| crystal | space group | case | method | calculated Eg [eV] | observed |
|---|---|---|---|---|---|
| NaN3 (sodium azide) | I4/mcm, No. 140 | - | r2SCAN+D3(BJ)-ATM | 4.14 | - |
| MoTe2 (molybdenum(IV) telluride) | P-6m2, No. 187 | - | hybrid DFT (HSE06) | 1.45 | MoTe2 (P63/mmc): band gap 1.0 eV (indirect, bulk) |
| 3R β-CCuNS | - | [11-20] axis strained uniaxially by +1% | DFT (r2SCAN) | 2.38 | unstrained CCuNS (beta, hexagonal (rhombohedral), R3m): band gap 3.6 eV (powder, UV-visible absorption) |
| CLa2N2O2 | P-3m1, No. 164 | lattice parameters set to Y2CN2O2 values | DFT (r2SCAN) | 4.39 | - |
| Ag3SF | R3 | - | DD-r2SCANH | 1.75 | - |
| w-BN | P63mc | +0.5% biaxial strain in the (11-20) plane | hybrid DFT (HSE06) | 6.64 | unstrained BN (phase not stated): band gap 6.4 eV (300 K, indirect) |
| ordered Sn0.4Si0.2Ge0.4 | Cm, No. 8 | - | BLYP | 0.00 | - |
| ordered Hf0.5Zr0.5As0.5P0.5 | P-6m2, No. 187 | - | rVV10 | 0.00 | - |
| rock-salt TaC | Fm-3m | -1% biaxial strain in the (110) plane | hybrid DFT (HSE06) | 0.00 | - |
| CuAu-ordered Ga0.5Al0.5N | - | - | DD-RSH-CAM | 4.75 | - |
| Al3As2P | P63mc, No. 186 | -3% uniaxial deformation along [1-100], cell otherwise fixed | sX-LDA | 1.64 | - |
| Au2NiSn | P4/mmm, No. 123 | - | hybrid DFT (HSE06) | 0.00 | - |